Relaxed structures from a DFT study of In on C's site in Si2CN4 (Aea2)

They can include metastable forms and reference structures, such as a clean host or a free molecule. Learned potentials proposed many of the starting structures, and made any amorphous part.

A periodic cell (C23InN96Si48, charge +2, atomic moments summing to 0.6 μB), relaxed in r2SCAN with forces of up to 0.13 eV/Å left:
168
Lattice="0 -13.9259 0 0 0 -14.5487 10.9346 -6.963 -7.2743" pbc="T T T"
N 10.266 -17.398 -21.091
Si 7.634 -18.15 -19.399
Si 10.4 -16.892 -19.443
Si 8.731 -9.874 -19.427
N 10.789 -15.236 -19.322
N 8.505 -8.207 -19.35
C 8.22 -7.037 -19.256
N 7.942 -5.868 -19.126
N 8.886 -17.197 -18.674
N 7.471 -10.726 -18.641
N 10.201 -10.312 -18.625
Si 8.724 -16.747 -17.015
Si 7.673 -11.091 -16.97
Si 4.931 -9.757 -16.975
Si 10.392 -9.789 -16.99
Si 5.979 -4.129 -16.967
N 10.805 -8.156 -16.895
N 8.36 -15.107 -16.831
C 8.21 -13.911 -16.795
N 8.063 -12.715 -16.709
N 5.236 -8.124 -16.676
C 5.409 -6.93 -16.695
N 5.565 -5.734 -16.641
N 7.489 -17.673 -16.226
N 10.229 -17.092 -16.239
N 6.157 -10.716 -16.229
N 3.422 -10.197 -16.223
N 8.882 -10.1 -16.223
N 4.754 -3.122 -16.235
Si 4.91 -16.667 -14.571
Si 10.385 -16.698 -14.568
Si 0.639 -11.32 -14.553
Si 6.03 -11.044 -14.552
Si 3.281 -9.834 -14.553
Si 8.743 -9.713 -14.551
Si 2.275 -4.244 -14.589
Si 7.649 -18.008 -14.546
N 10.764 -15.072 -14.334
N 4.994 -14.994 -14.328
In 1.834 -14.774 -14.33
C 10.931 -13.879 -14.313
C 5.388 -13.845 -14.327
N 5.701 -12.689 -14.271
N 2.835 -8.219 -14.31
N 8.394 -8.08 -14.307
C 2.717 -7.03 -14.307
C 8.162 -6.897 -14.299
N 0.825 -12.982 -14.187
N 2.587 -5.828 -14.235
N 7.923 -5.716 -14.229
N 6.138 -17.567 -13.801
N 8.877 -17.058 -13.798
N 2.104 -10.807 -13.755
N 7.527 -10.685 -13.802
N 4.797 -10.104 -13.801
N 10.251 -10.08 -13.793
N 0.741 -3.847 -13.753
N 3.371 -3.152 -13.824
N 0.447 -2.266 -13.78
N 2.82 -15.018 -12.23
Si 8.727 -16.72 -12.113
Si 2.24 -11.054 -12.057
Si 7.657 -11.078 -12.134
Si 10.396 -9.759 -12.109
Si 4.944 -9.697 -12.131
Si 5.97 -4.058 -12.137
Si 3.251 -2.792 -12.121
C 0.072 -7.093 -11.997
Si 0.546 -4.253 -12.021
C 8.194 -13.899 -11.877
C 2.808 -13.839 -11.852
N 8.008 -12.706 -11.86
N 5.336 -8.071 -11.904
C 5.424 -6.868 -11.941
N 0.306 -5.903 -11.93
N 5.496 -5.664 -11.93
N 8.377 -15.091 -11.831
N 10.813 -8.157 -11.763
N 2.738 -12.669 -11.645
N 7.488 -17.69 -11.382
N 10.23 -17.141 -11.371
N 0.701 -10.805 -11.355
N 6.141 -10.689 -11.393
N 8.868 -10.111 -11.379
N 3.423 -10.027 -11.368
N 4.76 -3.067 -11.373
N 2.039 -3.72 -11.341
Si 7.634 -18.13 -9.723
Si 10.416 -16.867 -9.685
Si 4.949 -16.693 -9.676
Si 0.525 -11.114 -9.669
Si 5.939 -11.074 -9.733
Si 8.683 -9.838 -9.701
Si 3.251 -9.705 -9.679
Si 2.218 -4.083 -9.652
C 0.015 -13.926 -9.504
C 5.426 -13.879 -9.476
N 5.472 -12.677 -9.502
N 7.917 -5.867 -9.53
N 10.849 -15.256 -9.367
N 5.357 -15.081 -9.402
N 2.866 -8.092 -9.388
C 8.183 -7.039 -9.435
C 2.748 -6.894 -9.434
N 2.632 -5.695 -9.428
N 0.177 -12.739 -9.349
N 8.46 -8.212 -9.278
N 6.138 -17.712 -8.955
N 8.9 -17.24 -8.957
N 7.461 -10.812 -8.963
N 2.045 -10.708 -8.955
N 10.193 -10.335 -8.988
N 4.773 -10.069 -8.958
N 0.687 -3.756 -8.937
N 3.421 -3.085 -8.941
Si 8.771 -16.904 -7.279
Si 7.535 -11.289 -7.308
Si 2.201 -11.048 -7.276
Si 10.244 -10.133 -7.333
Si 4.934 -9.756 -7.274
Si 0.528 -4.103 -7.257
Si 5.963 -4.148 -7.274
Si 3.271 -2.741 -7.257
C 8.177 -14.096 -7.077
N 7.83 -12.937 -7.114
N 8.533 -15.245 -6.995
N 2.915 -15.048 -6.969
C 2.754 -13.853 -7.008
N 2.601 -12.659 -6.981
N 5.402 -8.166 -6.953
C 5.457 -6.96 -7.022
N 5.516 -5.756 -7.026
N 0.167 -5.723 -6.958
N 7.494 -17.785 -6.529
N 6.08 -10.816 -6.53
N 0.671 -10.705 -6.549
N 8.81 -10.399 -6.532
N 3.402 -10.053 -6.54
N 2.051 -3.724 -6.529
N 4.783 -3.134 -6.512
Si 0.523 -11.093 -4.888
Si 3.257 -9.703 -4.869
Si 2.204 -4.097 -4.864
Si 4.94 -16.714 -4.834
Si 5.957 -11.099 -4.835
C 0.043 -13.927 -4.6
C 5.465 -13.909 -4.552
N 0.231 -12.738 -4.634
N 2.901 -8.082 -4.577
C 2.78 -6.885 -4.602
N 2.672 -5.684 -4.554
N 5.33 -15.107 -4.508
N 5.59 -12.712 -4.508
N 6.126 -17.735 -4.1
N 2.027 -10.672 -4.136
N 4.758 -10.099 -4.102
N 0.671 -3.815 -4.113
N 3.382 -3.071 -4.097
N 2.734 -12.769 -2.482
Si 2.221 -11.1 -2.501
Si 0.533 -4.274 -2.474
Si 3.229 -2.821 -2.421
C 2.754 -13.937 -2.288
C 0.07 -7.101 -2.168
N 0.246 -5.903 -2.17
N 2.706 -15.125 -1.891
N 0.712 -10.916 -1.695
N 2.032 -3.836 -1.684

A periodic cell (C23InN96Si48, charge -3), relaxed in r2SCAN with forces of up to 0.10 eV/Å left:
168
Lattice="0 -13.9259 0 0 0 -14.5487 10.9346 -6.963 -7.2743" pbc="T T T"
N 10.265 -17.175 -21.1
Si 8.863 -9.723 -19.639
Si 7.655 -18.154 -19.382
Si 10.392 -16.803 -19.444
N 10.722 -15.167 -19.156
N 7.944 -5.843 -19.072
C 8.154 -7.038 -18.932
N 8.348 -8.21 -18.751
N 8.884 -17.163 -18.662
N 7.523 -10.644 -18.702
N 10.255 -10.262 -18.641
Si 7.694 -11.023 -17.058
Si 8.738 -16.715 -17.01
Si 10.412 -9.802 -17.02
Si 4.941 -9.742 -17.004
Si 5.993 -4.097 -16.967
N 8.382 -15.075 -16.79
C 8.213 -13.875 -16.822
N 8.042 -12.683 -16.793
N 10.843 -8.174 -16.761
N 5.263 -8.1 -16.745
C 5.451 -6.912 -16.739
N 5.633 -5.72 -16.671
N 6.182 -10.678 -16.255
N 7.506 -17.644 -16.224
N 10.241 -17.094 -16.23
N 3.434 -10.111 -16.247
N 8.916 -10.126 -16.222
N 4.768 -3.133 -16.225
Si 7.658 -18.029 -14.555
Si 10.391 -16.735 -14.553
Si 6.017 -11.048 -14.584
Si 3.262 -9.756 -14.567
Si 8.754 -9.761 -14.558
Si 2.21 -4.119 -14.553
Si 4.923 -16.695 -14.549
Si 0.563 -11.305 -14.526
C 5.462 -13.872 -14.352
N 5.637 -12.682 -14.357
C 2.814 -6.919 -14.363
N 5.293 -15.065 -14.294
N 10.768 -15.103 -14.303
N 2.924 -8.118 -14.331
N 8.39 -8.124 -14.298
C 8.2 -6.934 -14.338
N 2.725 -5.718 -14.345
N 8.009 -5.742 -14.327
N 0.439 -12.878 -14.119
N 6.155 -17.644 -13.806
N 8.886 -17.092 -13.792
N 2.069 -10.694 -13.805
N 7.527 -10.718 -13.816
N 4.798 -10.088 -13.829
N 10.258 -10.125 -13.784
N 0.706 -3.874 -13.794
N 3.415 -3.128 -13.795
Si 2.198 -11.108 -12.157
Si 8.714 -16.775 -12.096
Si 7.659 -11.102 -12.137
Si 10.378 -9.801 -12.086
Si 4.923 -9.744 -12.145
Si 0.563 -4.207 -12.112
Si 5.987 -4.124 -12.134
Si 3.264 -2.787 -12.111
N 5.483 -5.726 -12.012
C 8.146 -13.953 -11.912
C 2.746 -13.899 -11.873
N 7.94 -12.765 -11.936
N 5.252 -8.117 -11.854
C 0.061 -7.029 -11.88
C 10.924 -6.975 -11.878
C 5.397 -6.925 -11.942
N 2.881 -15.098 -11.83
N 8.339 -15.143 -11.841
N 2.652 -12.701 -11.818
N 10.746 -8.167 -11.829
N 0.36 -5.864 -11.803
N 7.503 -17.76 -11.379
N 10.24 -17.124 -11.371
N 0.693 -10.754 -11.376
N 6.145 -10.707 -11.415
N 3.412 -10.12 -11.39
N 2.079 -3.789 -11.363
N 4.794 -3.129 -11.374
N 8.895 -10.223 -11.347
Si 5.949 -11.124 -9.757
Si 7.643 -18.278 -9.702
Si 10.391 -16.826 -9.669
Si 4.963 -16.734 -9.689
N 5.348 -12.713 -9.684
Si 0.52 -11.115 -9.715
Si 3.252 -9.778 -9.717
Si 2.221 -4.134 -9.69
C 5.351 -13.911 -9.553
Si 8.641 -9.814 -9.643
N 7.73 -5.982 -9.592
C 10.926 -13.983 -9.462
N 8.097 -8.268 -9.532
C 0.016 -0.011 -9.491
N 10.683 -15.164 -9.418
N 5.321 -15.107 -9.383
N 0.135 -12.735 -9.413
N 2.836 -8.158 -9.433
C 2.731 -6.956 -9.449
N 2.618 -5.757 -9.395
C 8.313 -7.051 -9.111
N 8.889 -17.272 -8.96
N 7.467 -10.955 -8.978
N 2.035 -10.752 -8.96
N 4.768 -10.124 -8.973
N 6.152 -17.713 -8.945
N 10.196 -10.239 -8.916
N 0.703 -3.784 -8.941
N 3.432 -3.16 -8.944
In 9.751 -6.933 -7.404
Si 8.75 -16.897 -7.29
N 7.204 -13.18 -7.344
Si 7.519 -11.491 -7.317
Si 2.191 -11.092 -7.284
Si 4.941 -9.793 -7.295
Si 5.985 -4.176 -7.285
Si 0.541 -4.12 -7.267
Si 3.285 -2.805 -7.271
C 7.791 -14.227 -7.19
Si 10.133 -10.203 -7.182
N 8.345 -15.28 -6.995
N 2.902 -15.103 -7.011
C 2.733 -13.91 -7.034
N 2.558 -12.718 -6.994
N 5.3 -8.171 -6.984
C 5.411 -6.972 -7.041
C 0.004 -6.946 -7.033
N 0.177 -5.753 -6.976
N 5.483 -5.769 -7.015
N 3.402 -10.116 -6.551
N 7.513 -17.848 -6.524
N 6.111 -10.788 -6.55
N 0.675 -10.74 -6.534
N 2.057 -3.761 -6.514
N 4.799 -3.156 -6.521
N 8.893 -11.143 -6.428
N 9.616 -8.797 -6.412
Si 0.526 -11.109 -4.853
Si 6.033 -11.053 -4.856
Si 3.261 -9.763 -4.874
Si 4.949 -16.703 -4.849
Si 2.21 -4.113 -4.835
N 5.31 -15.074 -4.592
C 5.472 -13.875 -4.591
N 0.187 -12.747 -4.612
N 2.863 -8.132 -4.627
C 2.74 -6.934 -4.629
N 2.617 -5.735 -4.573
N 5.63 -12.683 -4.524
N 6.148 -17.684 -4.094
N 2.044 -10.725 -4.125
N 4.775 -10.098 -4.128
N 0.692 -3.789 -4.086
N 3.422 -3.128 -4.102
Si 2.212 -11.086 -2.44
Si 0.511 -4.173 -2.406
Si 3.243 -2.789 -2.421
N 2.688 -12.702 -2.275
C 2.762 -13.899 -2.217
N 0.239 -5.836 -2.187
N 2.862 -15.1 -2.129
N 0.715 -10.782 -1.681
N 2.039 -3.775 -1.684

A periodic cell (C23InN96Si48, charge -2, atomic moments summing to 0.6 μB), relaxed in r2SCAN:
168
Lattice="0 -13.9259 0 0 0 -14.5487 10.9346 -6.963 -7.2743" pbc="T T T"
N 10.228 -17.049 -21.061
Si 7.666 -18.102 -19.374
Si 10.377 -16.682 -19.38
Si 8.725 -9.798 -19.438
C 10.863 -13.847 -19.168
N 10.578 -15.018 -19.111
N 8.22 -8.206 -19.124
C 8.117 -7.006 -19.134
N 7.993 -5.806 -19.075
N 7.53 -10.802 -18.674
N 10.239 -10.102 -18.658
N 8.864 -17.117 -18.629
Si 8.717 -16.768 -16.953
Si 7.69 -11.128 -16.994
Si 5 -9.763 -17.031
Si 10.415 -9.763 -16.985
Si 5.977 -4.152 -16.958
N 5.559 -8.166 -16.933
C 5.558 -6.967 -16.816
C 10.925 -20.873 -16.748
N 8.312 -15.148 -16.673
C 8.197 -13.949 -16.72
N 8.08 -12.748 -16.699
N 10.797 -8.149 -16.658
N 5.574 -5.769 -16.66
N 6.169 -10.771 -16.255
N 3.476 -9.974 -16.251
N 7.5 -17.741 -16.208
N 10.231 -17.112 -16.199
N 8.899 -10.147 -16.243
N 4.78 -3.157 -16.22
Si 5.995 -11.099 -14.573
Si 8.746 -9.819 -14.563
Si 3.424 -9.416 -14.589
N 3.672 -7.723 -14.623
Si 7.657 -18.108 -14.536
Si 10.398 -16.785 -14.524
Si 4.957 -16.717 -14.543
Si 2.184 -3.993 -14.537
Si 0.786 -10.759 -14.434
C 3.103 -6.671 -14.439
N 5.466 -15.123 -14.31
C 5.515 -13.918 -14.325
N 5.587 -12.716 -14.282
N 8.37 -8.197 -14.263
C 8.194 -7.005 -14.303
N 8.02 -5.813 -14.282
N 10.763 -15.155 -14.234
N 2.571 -5.612 -14.218
N 6.14 -17.741 -13.794
N 8.885 -17.157 -13.774
N 7.536 -10.807 -13.84
N 10.262 -10.182 -13.822
N 4.838 -10.088 -13.825
N 0.669 -3.682 -13.82
N 3.428 -3.038 -13.792
N 2.061 -9.835 -13.722
N 1.301 -12.129 -13.604
In 0.218 -13.862 -13.108
Si 2.094 -11.142 -12.33
Si 7.669 -11.172 -12.164
Si 0.534 -4.072 -12.17
Si 8.735 -16.815 -12.093
Si 4.921 -9.836 -12.124
Si 10.408 -9.832 -12.14
Si 5.991 -4.2 -12.119
Si 3.297 -2.724 -12.099
C 8.201 -13.999 -11.897
N 8.047 -12.804 -11.919
N 10.769 -8.197 -11.891
C 5.482 -7.024 -11.864
N 5.623 -5.824 -11.873
N 0.188 -5.705 -11.88
N 8.355 -15.193 -11.817
N 3.078 -15.025 -11.768
N 5.344 -8.217 -11.79
C 2.875 -13.827 -11.635
N 2.676 -12.652 -11.457
N 7.516 -17.791 -11.363
N 6.158 -10.824 -11.409
N 3.417 -10.201 -11.426
N 8.893 -10.22 -11.421
N 2.045 -3.699 -11.393
N 4.797 -3.216 -11.365
N 10.255 -17.165 -11.347
N 0.691 -10.608 -11.344
Si 3.252 -9.852 -9.773
Si 7.687 -18.151 -9.683
Si 4.954 -16.805 -9.688
Si 10.414 -16.779 -9.669
Si 5.993 -11.166 -9.728
Si 0.531 -11.081 -9.727
Si 8.724 -9.852 -9.743
Si 2.205 -4.168 -9.746
N 8.279 -8.229 -9.596
N 2.56 -5.809 -9.552
C 5.495 -13.995 -9.451
N 5.673 -12.805 -9.454
N 0.109 -12.711 -9.46
N 2.912 -8.198 -9.485
C 2.735 -7.007 -9.549
C 8.19 -7.035 -9.506
N 5.331 -15.189 -9.378
N 10.711 -15.128 -9.432
N 8.063 -5.837 -9.389
N 7.5 -10.797 -8.977
N 4.76 -10.216 -8.98
N 10.202 -10.239 -8.986
N 0.696 -3.8 -8.975
N 3.434 -3.243 -8.952
N 6.165 -17.786 -8.941
N 8.894 -17.162 -8.944
N 2.029 -10.752 -8.94
N 10.694 -7.999 -7.447
Si 8.724 -16.778 -7.273
Si 2.194 -11.136 -7.285
Si 7.696 -11.129 -7.299
Si 4.933 -9.847 -7.313
Si 10.396 -9.599 -7.346
Si 0.547 -4.174 -7.302
Si 6.011 -4.206 -7.263
Si 3.278 -2.861 -7.288
N 8.228 -15.17 -7.074
C 2.74 -13.962 -7.064
C 8.153 -13.965 -7.081
N 5.298 -8.212 -7.073
C 5.469 -7.021 -7.057
N 2.919 -15.155 -7.038
N 2.564 -12.77 -7.029
N 8.059 -12.764 -7.034
C 0.008 -7.001 -7.034
N 0.189 -5.808 -7.045
N 5.631 -5.827 -6.981
N 6.159 -10.796 -6.557
N 7.519 -17.764 -6.506
N 0.69 -10.784 -6.502
N 3.424 -10.186 -6.537
N 8.887 -10.157 -6.548
N 2.053 -3.813 -6.534
N 4.786 -3.232 -6.528
Si 4.939 -16.776 -4.858
Si 6.018 -11.147 -4.883
Si 3.286 -9.806 -4.867
Si 2.216 -4.155 -4.852
Si 0.563 -11.143 -4.817
N 5.352 -15.159 -4.628
C 5.492 -13.963 -4.646
N 0.241 -12.783 -4.55
N 5.636 -12.769 -4.607
N 2.957 -8.162 -4.63
C 2.792 -6.968 -4.641
N 2.641 -5.772 -4.601
C 0.035 -0.045 -4.604
N 6.14 -17.743 -4.09
N 2.063 -10.724 -4.074
N 4.801 -10.185 -4.136
N 0.697 -3.825 -4.115
N 3.418 -3.161 -4.107
Si 2.265 -11.025 -2.374
Si 0.543 -4.15 -2.42
Si 3.272 -2.754 -2.433
N 2.999 -15.031 -2.221
C 2.845 -13.834 -2.197
N 2.745 -12.633 -2.152
C 0.051 -6.989 -2.189
N 0.333 -5.818 -2.175
N 2.041 -3.688 -1.681
N 0.741 -10.707 -1.626

A periodic cell (C11InN48Si24, charge -1), relaxed in r2SCAN with forces of up to 0.21 eV/Å left:
84
Lattice="10.9346 0 0 5.4673 -6.963 -7.2743 5.4673 6.963 -7.2743" pbc="T T T"
In 10.943 0.029 -14.261
C 16.411 0.019 -14.336
N 19.438 -1.185 -11.927
C 19.134 -0.016 -11.895
C 13.681 0.056 -11.905
N 13.369 1.222 -11.947
N 13.987 -1.106 -11.818
N 18.833 1.148 -11.816
Si 7.65 -4.114 -9.672
Si 13.179 -4.096 -9.696
Si 10.429 -2.832 -9.725
Si 15.873 -2.781 -9.715
Si 16.943 2.835 -9.712
Si 11.457 2.867 -9.724
Si 8.71 4.14 -9.696
Si 14.228 4.156 -9.676
C 10.945 0.017 -9.554
N 10.748 -1.174 -9.533
N 16.229 -1.157 -9.51
C 16.407 0.028 -9.524
N 11.142 1.209 -9.531
N 16.581 1.214 -9.486
N 8.925 -3.2 -8.954
N 12.961 3.233 -8.953
N 11.661 -3.752 -8.941
N 17.103 -3.672 -8.932
N 14.372 -3.117 -8.941
N 7.51 3.171 -8.94
N 15.715 3.734 -8.933
N 10.225 3.786 -8.94
Si 11.506 -4.121 -7.271
Si 8.746 -2.82 -7.286
Si 14.17 -2.698 -7.273
Si 7.711 2.745 -7.274
Si 13.141 2.861 -7.283
Si 10.38 4.158 -7.271
Si 5.867 -3.893 -7.219
N 13.416 -1.175 -7.17
N 8.455 1.219 -7.175
Si 16.014 3.949 -7.218
C 8.418 0.015 -7.128
C 13.465 0.029 -7.119
N 11.143 -5.756 -7.031
N 8.419 -1.186 -7.031
N 13.476 1.23 -7.017
N 10.743 5.794 -7.04
N 15.865 -5.151 -6.724
N 6.017 5.207 -6.725
N 13.021 -3.773 -6.52
N 7.478 -3.698 -6.533
N 10.254 -3.191 -6.523
N 15.736 -2.628 -6.537
N 6.145 2.683 -6.537
N 11.631 3.228 -6.521
N 14.403 3.749 -6.532
N 8.864 3.814 -6.52
Si 13.143 -4.163 -4.857
Si 7.627 -4.076 -4.87
Si 10.402 -2.81 -4.852
Si 11.481 2.847 -4.85
Si 14.255 4.117 -4.866
Si 8.743 4.205 -4.858
Si 4.89 -2.684 -4.82
Si 6.061 2.727 -4.821
N 10.736 -1.169 -4.606
C 10.939 0.02 -4.633
N 11.14 1.208 -4.6
C 5.478 0.02 -4.273
N 5.104 -1.121 -4.213
N 5.853 1.162 -4.216
N 11.632 -3.751 -4.108
N 6.144 -3.658 -4.105
N 3.412 -3.211 -4.093
N 8.892 -3.171 -4.09
N 12.993 3.204 -4.089
N 7.538 3.254 -4.093
N 4.805 3.697 -4.106
N 10.253 3.794 -4.109
N 2.845 -1.189 -2.197
C 2.658 0 -2.185
C 8.286 0.043 -2.194
N 8.126 1.237 -2.197
N 8.472 -1.151 -2.125
N 2.439 1.189 -2.103

A periodic cell (C11InN48Si24, charge +1), relaxed in r2SCAN with forces of up to 0.38 eV/Å left:
84
Lattice="10.9346 0 0 5.4673 -6.963 -7.2743 5.4673 6.963 -7.2743" pbc="T T T"
C 16.565 -0.098 -14.326
N 19.089 1.175 -12.084
N 13.831 -1.287 -11.912
C 13.647 -0.097 -11.869
N 13.469 1.091 -11.762
C 19.16 -0.01 -11.746
N 19.254 -1.184 -11.552
Si 14.238 4.149 -9.773
Si 7.692 -4.197 -9.696
Si 13.167 -4.121 -9.705
Si 10.414 -2.813 -9.656
Si 15.936 -2.839 -9.692
Si 11.527 2.811 -9.682
Si 16.905 2.861 -9.652
Si 8.759 4.116 -9.675
N 16.325 -1.191 -9.453
C 16.382 0.021 -9.454
C 11.016 -0.017 -9.387
N 11.205 1.175 -9.391
N 16.44 1.234 -9.415
N 10.831 -1.21 -9.32
N 17.093 -3.902 -8.959
N 11.636 -3.845 -8.955
N 14.377 -3.136 -8.957
N 7.533 3.121 -8.956
N 15.754 3.99 -8.958
N 8.887 -3.194 -8.944
N 13.037 3.252 -8.936
N 10.281 3.752 -8.942
Si 5.961 -4.477 -7.293
Si 11.519 -4.207 -7.288
Si 8.682 -2.907 -7.26
Si 14.291 -2.744 -7.279
Si 7.613 2.802 -7.265
Si 13.252 2.919 -7.257
Si 10.416 4.051 -7.265
Si 15.893 4.625 -7.273
N 15.731 6.381 -7.153
In 14.16 -6.084 -7.037
N 11.646 -5.948 -7.047
N 13.949 -1.12 -6.975
C 8.063 -0.073 -6.99
C 13.825 0.089 -7.014
N 7.78 1.11 -6.995
N 13.705 1.291 -6.997
N 10.677 5.751 -7.004
N 5.311 -6.031 -6.902
N 8.333 -1.259 -6.936
N 7.513 -3.989 -6.551
N 13.062 -3.793 -6.545
N 10.243 -3.348 -6.542
N 15.757 -3.294 -6.537
N 11.696 3.183 -6.521
N 6.17 3.473 -6.529
N 8.934 3.645 -6.516
N 14.373 4.03 -6.509
Si 7.675 -4.26 -4.858
Si 10.423 -2.898 -4.884
Si 5.006 -2.83 -4.879
Si 11.511 2.767 -4.854
Si 5.979 2.89 -4.904
Si 8.766 4.059 -4.853
Si 13.18 -4.095 -4.817
C 5.449 0.036 -4.766
N 5.546 1.244 -4.784
Si 14.221 4.173 -4.794
N 10.783 -1.258 -4.731
N 5.347 -1.17 -4.706
C 10.968 -0.065 -4.712
N 11.147 1.127 -4.649
N 6.199 -3.789 -4.082
N 11.661 -3.814 -4.089
N 8.929 -3.288 -4.136
N 3.476 -3.171 -4.088
N 7.528 3.094 -4.107
N 13.023 3.138 -4.106
N 10.284 3.73 -4.094
N 4.807 3.837 -4.066
N 8.252 -1.155 -2.556
C 8.212 0.014 -2.356
C 2.771 -0.043 -2.16
N 2.669 1.157 -2.159
N 2.889 -1.242 -2.093
N 8.187 1.202 -1.979

A periodic cell (C11InN48Si24, charge +1), relaxed in r2SCAN with forces of up to 0.25 eV/Å left:
84
Lattice="10.9346 0 0 5.4673 -6.963 -7.2743 5.4673 6.963 -7.2743" pbc="T T T"
C 16.456 -0.025 -14.287
In 10.774 0.367 -13.097
N 12.991 1.067 -12.152
C 13.558 -0.023 -12.005
N 13.977 -1.13 -11.858
N 19.089 1.202 -11.851
N 19.204 -1.214 -11.758
C 19.099 -0.012 -11.823
Si 13.185 -4.175 -9.721
Si 7.733 -4.122 -9.715
Si 10.477 -2.82 -9.703
Si 15.87 -2.74 -9.745
Si 11.475 2.834 -9.685
Si 16.939 2.887 -9.665
Si 14.202 4.112 -9.713
Si 8.746 4.191 -9.664
N 11.036 1.199 -9.582
N 16.145 -1.109 -9.471
C 10.97 -0.003 -9.493
C 16.369 0.076 -9.458
N 10.901 -1.205 -9.395
N 16.58 1.258 -9.387
N 11.669 -3.828 -8.957
N 17.173 -3.6 -9.013
N 8.958 -3.162 -8.968
N 14.381 -3.167 -8.968
N 12.999 3.134 -8.943
N 7.524 3.24 -8.935
N 10.267 3.799 -8.938
N 15.718 3.859 -8.947
Si 6.126 -3.902 -7.384
Si 11.491 -4.178 -7.278
Si 8.829 -2.753 -7.303
Si 14.139 -2.808 -7.312
Si 13.184 2.829 -7.259
Si 7.667 2.863 -7.267
Si 10.446 4.129 -7.259
Si 15.911 4.294 -7.254
N 8.44 -1.143 -7.05
C 8.262 0.052 -7.063
N 5.452 5.88 -7.109
N 11.099 -5.786 -6.964
N 13.915 -1.188 -6.991
C 13.742 0.01 -7.024
N 8.079 1.239 -7.021
N 13.586 1.199 -6.993
N 10.877 5.739 -6.985
N 15.794 -4.812 -6.761
N 7.572 -3.698 -6.552
N 12.995 -3.794 -6.512
N 10.3 -3.174 -6.534
N 15.668 -3.245 -6.469
N 11.642 3.121 -6.524
N 6.147 3.17 -6.534
N 8.909 3.823 -6.532
N 14.365 3.841 -6.522
Si 7.633 -4.147 -4.885
Si 6.019 2.861 -4.866
Si 8.781 4.147 -4.865
Si 13.161 -4.13 -4.828
Si 10.416 -2.865 -4.846
Si 4.936 -2.75 -4.772
N 5.324 -1.135 -4.795
Si 11.494 2.764 -4.846
Si 14.208 4.139 -4.848
C 5.493 0.056 -4.665
C 10.882 -0.037 -4.574
N 10.651 -1.221 -4.545
N 5.665 1.235 -4.509
N 11.098 1.151 -4.548
N 11.653 -3.792 -4.087
N 6.17 -3.709 -4.082
N 8.93 -3.368 -4.094
N 3.429 -3.14 -4.07
N 13.033 3.104 -4.123
N 7.536 3.236 -4.107
N 4.812 3.843 -4.109
N 10.289 3.79 -4.121
N 8.223 -1.241 -2.368
C 8.189 -0.036 -2.312
N 2.999 -1.12 -2.184
N 8.126 1.169 -2.232
C 2.723 0.048 -2.115
N 2.455 1.224 -1.989

A periodic cell (C11InN48Si24, charge +1), relaxed in r2SCAN with forces of up to 0.21 eV/Å left:
84
Lattice="10.9346 0 0 5.4673 -6.963 -7.2743 5.4673 6.963 -7.2743" pbc="T T T"
C 16.358 0.036 -14.273
In 11.066 -0.315 -13.117
N 19.809 -1.036 -12.141
C 19.245 0.056 -11.983
N 13.798 -1.197 -11.823
C 13.697 0.009 -11.818
N 13.503 1.201 -11.774
N 18.835 1.164 -11.826
Si 13.125 -4.171 -9.658
Si 7.671 -4.08 -9.705
Si 15.867 -2.867 -9.671
Si 10.4 -2.806 -9.674
Si 11.389 2.844 -9.699
Si 16.933 2.769 -9.738
Si 14.133 4.133 -9.715
Si 8.684 4.207 -9.71
N 10.851 -1.176 -9.559
C 10.901 0.028 -9.482
C 16.423 -0.045 -9.472
N 16.641 1.142 -9.452
N 16.213 -1.228 -9.437
N 10.953 1.232 -9.392
N 7.488 3.194 -8.961
N 12.911 3.176 -8.963
N 15.635 3.639 -9.007
N 10.202 3.856 -8.951
N 11.603 -3.784 -8.932
N 17.093 -3.817 -8.94
N 14.35 -3.221 -8.931
N 8.875 -3.105 -8.935
Si 15.747 3.943 -7.378
Si 5.949 -4.253 -7.252
Si 11.428 -4.117 -7.253
Si 14.197 -2.836 -7.264
Si 7.727 2.83 -7.307
Si 13.052 2.776 -7.298
Si 10.384 4.191 -7.271
Si 8.686 -2.807 -7.25
N 5.432 -5.828 -7.123
C 13.613 -0.025 -7.062
N 11.001 -5.728 -6.969
N 8.289 -1.177 -6.971
N 13.761 -1.217 -7.02
C 8.112 0.009 -7.013
N 7.913 1.203 -6.989
N 13.468 1.174 -7.049
N 10.782 5.797 -6.951
N 6.081 4.855 -6.753
N 7.5 -3.821 -6.519
N 12.965 -3.806 -6.522
N 10.229 -3.11 -6.52
N 15.721 -3.12 -6.532
N 11.576 3.182 -6.529
N 6.203 3.288 -6.461
N 14.3 3.737 -6.546
N 8.881 3.802 -6.505
Si 13.093 -4.116 -4.852
Si 4.913 -2.82 -4.861
Si 14.239 4.179 -4.877
Si 7.642 -4.132 -4.847
Si 10.364 -2.757 -4.842
N 5.595 1.174 -4.795
Si 5.998 2.785 -4.766
Si 11.472 2.862 -4.841
Si 8.724 4.13 -4.82
C 5.439 -0.018 -4.661
C 10.988 0.04 -4.568
N 5.279 -1.197 -4.501
N 10.714 -1.135 -4.535
N 11.273 1.212 -4.546
N 6.113 -3.806 -4.103
N 11.581 -3.762 -4.115
N 3.397 -3.19 -4.101
N 8.834 -3.125 -4.117
N 7.506 3.162 -4.065
N 12.949 3.389 -4.089
N 4.77 3.748 -4.074
N 10.225 3.769 -4.083
C 2.747 0.067 -2.291
N 2.713 1.271 -2.35
N 2.808 -1.138 -2.205
N 7.937 1.14 -2.185
C 8.202 -0.031 -2.127
N 8.454 -1.211 -2.012
